Computed values

According to MACE-MPA-0 (machine-learned potential), the (101̄0) CeNiZn surface in P6̄2m, hexagonal (film thickness 17.8 Å) has a surface energy of 1.26 J/m². According to DFT-LDA, CdGeBr₄ in C2/m, monoclinic has an electron effective mass of 0.43 m0. According to DFT (PBEsol), SrMoO₄ in I4₁/amd, tetragonal has an E_f of -2.60 eV/atom. Experiment gives SrMoO4 (I41/a) a formation enthalpy of -1561.1 kJ/mol, or -2.6966 eV/atom (298 K). According to MS0, the (101) W₅Mo surface in P4/mmm, tetragonal (film thickness 12.0 Å) has a near-Fermi-level density of states (DOS, window half-width ≈ 0.2 eV) of 0.676 states/eV per atom. According to mBEEF, the (100) Rb₂MgCl₂I₂ surface in I4/mmm, tetragonal (film thickness 5.1 Å) has a calculated smallest direct gap of 4.320 eV. At the HSE06 hybrid DFT level, a neutral S interstitial in MgZn5S5Se in Cm (36-atom cell) shows a maximum change in position of a host atom of 1.131 Å. At the DFT (PBEsol) level, YFe₂Ga₂C in P4/mmm, tetragonal shows a near-Fermi-level density of states (DOS, window half-width ≈ 0.4 eV) of 0.656 states/eV per atom. At the r2SCAN meta-GGA level, substitutional Au on the Ni site in L12 PtNi₃ in Pm3̄m, cubic (1/24 substitution) shows an a-axis length of 3.647 Å, a mean distance between the dopant and its 12 nearest neighbours of 2.651 Å and a volume change per atom of 1.938 %. According to DFT (PBEsol), the (010) surface of La3Pd2Sn4 in C2/m (4.7 Å film) has a near-Fermi-level density of states (DOS, window half-width ≈ 0.2 eV) of 0.609 states/eV per atom. According to optPBE-vdW, substitutional S on the O site (6-fold site) in Sr₆NbO₈ in I4/mmm, tetragonal (1/16 substitution) has an energy of substitution of 3.27 eV. According to HSE06 hybrid DFT, the (112̄0) CaPtAs surface in P6̄m2, hexagonal (film thickness 10.5 Å) has a calculated electronic band gap of 0.00 eV. When bulk CaPtAs (I41md) is measured, the band gap is 0 eV (a metal, no gap). According to r2SCAN+D3(BJ), Ti₂CuAl₃ in P6₃/mmc, hexagonal has a near-Fermi-level density of states (DOS, window half-width ≈ 0.4 eV) of 0.531 states/eV per atom, a spin polarization near the Fermi level of -32.08 % and a maximum local spin moment of 0.743 μB. At the HSE06 hybrid DFT level, the (010) Ti₄TaRu surface in C2/m, monoclinic (film thickness 8.9 Å) shows a near-Fermi-level density of states (DOS, window half-width ≈ 0.2 eV) of 0.746 states/eV per atom. According to r2SCAN meta-GGA, a neutral Au-on-Bi antisite in AuBi₂Te in R3̄m, rhombohedral (28 atoms/cell) has a mean outward displacement of first-shell atoms from the defect site of -0.184 Å and a maximum change in position of a host atom of 0.242 Å. According to PET-MAD-S 1.6 (machine-learned potential), substitutional La on the Sr site in SrPd₂Al in R3̄m, rhombohedral (1/8 substitution) has an energy of substitution of -0.38 eV. According to SevenNet-0 (machine-learned potential), MoMn₂Ga in P4/mmm, tetragonal has a C44 of 65.32 GPa, a ν_VRH of 0.337, a polycrystalline P-wave velocity of 4.885 km/s, a transverse sound velocity vt of the polycrystalline aggregate of 2.421 km/s and a Debye temperature from elastic constants of 337.5 K. According to r2SCAN meta-GGA, a neutral Mn-on-Rh antisite in MnRh₂TeO₈ in P2/m, monoclinic (24 atoms/cell) has a near-Fermi-level density of states (DOS, window half-width ≈ 0.4 eV) of 0.276 states/eV per atom, a spin polarization near the Fermi level of 56.59 %, a cell spin magnetic moment of 10 μB and a maximum local spin moment of 3.083 μB. At the mBEEF level, a neutral Pt-on-Th antisite in ThPtIn in P-62m (27-atom cell) shows a near-Fermi-level density of states (DOS, window half-width ≈ 0.4 eV) of 0.555 states/eV per atom. At the HSE06 hybrid DFT level, substitutional Ca on the Sc site (site 1 of 2) in cubic Sc₂O₃ (1/16 substitution) (remark: doubtful: the k-mesh, or the interpolation on it, may be too coarse) shows a calculated maximum bandgap in the neighbourhood of the Fermi energy of 5.571 eV. Experiment gives undoped Sc2O3 (cubic, Ia-3) a band gap of 6.0 eV. At the r2SCAN+D3(BJ) level, a sheet of HfSnPtSe6 in R3 (2 layers) shows a cleavage energy of 0.34 J/m². At the HSE06 hybrid DFT level, BaCu in R3̄m, rhombohedral shows a calculated electronic band gap of 0.00 eV. At the HSE12 level, HfTi₅In₆ in Immm, orthorhombic shows a near-Fermi-level density of states (DOS, window half-width ≈ 0.4 eV) of 0.449 states/eV per atom. According to mBJ, orthorhombic AgAlO₂ has a calculated maximum bandgap in the neighbourhood of the Fermi energy of 2.326 eV and a calculated occupied-unoccupied gap of 2.326 eV. Experiment gives AgAlO2 (Pna21) a band gap of 2.8 eV (powder). According to DFT (PBEsol), Hf4CoAg in P4/mmm has a total magnetic moment per atom of 0.07 Bohr magnetons per atom.